Computed values

| Crystal | Space group | Case | measured | Method | Remark | Result |
|---|---|---|---|---|---|---|
| HfPdSi | F-43m, #216 | - | - | DFT-PBEsol | - | elastic modulus C44 83.59 GPa; ν_VRH 0.321; polycrystalline P-wave velocity 5.061 km/s; aggregate shear-wave velocity VS 2.596 km/s; ΘD (elastic) 330.4 K |
| rock-salt LaS | Fm-3m | +2% biaxial strain in the (001) plane | - | PET-MAD-S 1.6 (machine-learned potential) | - | E_strained − E_unstrained 12.59 meV atom⁻¹; mean biaxial stress (tension positive) 3.713 GPa |
| W3Mo | P42/mmc, #131 | - | - | RPBE | - | density of states within about 0.2 eV of the Fermi energy 0.410 states/eV per atom |
| fluorite-type LuH2 | Fm-3m | at 8 GPa | LuH2 (Fm-3m) at ambient pressure: volume 10.62 Å³/atom (diffraction) | DFT (LDA) | - | atomic volume 9.3 Å³ per atom |
| Mo2ZrTiN4 | P4mm | - | - | DFT-r2SCAN | - | density of states within about 0.2 eV of the Fermi energy 0.612 states/eV per atom |
| Si2GeC | P-4m2, #115 | - | - | DFT (LDA) | - | density of states within about 0.4 eV of the Fermi energy 0.144 states/eV per atom |
| C40 VSi2 | P6222 | - | bulk modulus 167.2 GPa (single crystal, Hill average of measured single-crystal elastic constants) | DFT-PBEsol | - | bulk modulus K 188 GPa |
| RhNiTi2 | P4/mmm | - | - | DFT-PBEsol | - | bulk modulus K 192 GPa |
| AlB2N2P | I-4m2, #119 | biaxial ε∥ = -2.4%, (001) plane | - | DFT-PBE | - | computed smallest direct gap 1.195 eV |
| In2GaAs2Sb | I-4m2, #119 | - | - | MACE-MPA-0 (machine-learned potential) | - | elastic modulus C44 30.45 GPa; ν_VRH 0.311; empirically estimated Vickers hardness 3.171 GPa; polycrystalline P-wave velocity 3.801 km/s; aggregate shear-wave velocity VS 1.990 km/s; ΘD (elastic) 213.8 K |
| calcium difluoride | Fm-3m, #225 | at 8 gigapascals | CaF2 (Fm-3m) at ambient pressure: volume 13.59 Å³/atom (diffraction) | DFT-r2SCAN | - | atomic volume 12.5 Å³ per atom |
| GaB2N2P | P3m1, #156 | cell parameters taken from AlB2N2P | - | LAK | - | directionally averaged hole effective mass (harmonic mean) 0.359 mₑ |
| elemental sodium | P63/mmc, #194 | - | volume 37.81 Å³/atom (5 K, diffraction) | DFT-PBEsol | doubtful | atomic volume 35.4 Å³ per atom |
| B1 lithium chloride | - | - | - | DFT-PBEsol | - | largest normal-mode wavenumber at the simulation cell's Brillouin-zone center 257.5 cm⁻¹ |
| cubic aluminum monophosphide | - | - | - | GFN1-xTB (tight binding) | - | atomic volume 21.5 Å³ per atom |
| cubic Laves phase LaIr2 | - | - | - | DFT-PBEsol | doubtful | density of states within about 0.2 eV of the Fermi energy 0.534 states/eV per atom |
| wurtzite GaN | P63mc | +1.6% biaxial strain in the (11-20) plane, other dimensions held | - | DFT-PBEsol | - | nearest-neighbor distance averaged over all atoms 1.963 Å; shortest bond length from N to its first coordination sphere 1.963 Å; distance from N to its farthest first-shell neighbor 1.979 Å |
| zinc-blende indium monophosphide | F-43m, #216 | uniaxially strained by +2.4% along [110] | unstrained InP (F-43m): hole mass 0.6 m_e (298 K, density-of-states) | TPSS | - | directionally averaged hole effective mass (harmonic mean) 0.108 mₑ |
| NbTaW2 | Cmm2, #35 | - | - | rev-vdW-DF2 | - | computed band gap 0.00 eV |
| CoNiSi4 | P4/mmm, #123 | - | - | DFT-r2SCAN | - | out-of-plane (c-axis) ρλ product 15.87 10⁻¹⁶ Ω m² |
| rosiaite-type strontium metaantimonate | - | - | - | PBE+D3(BJ) | - | conduction-band effective mass 0.41 mₑ |
| β-beryllium monoxide | - | +1.5% [100]/[001] shear strain | unstrained BeO (P63mc): bulk modulus 240 GPa | DFT-PBEsol | - | bulk modulus K 206 GPa |
| K2PdC2 | P-3m1, #164 | uniaxially strained by +1.5% along [0001] | - | PET-OMAD-S (machine-learned potential) | - | atomic volume 23.6 Å³ per atom |
| Ca3AsCl3 | Pm-3m, #221 | - | - | DFT-PBEsol | - | atomic volume 26.3 Å³ per atom |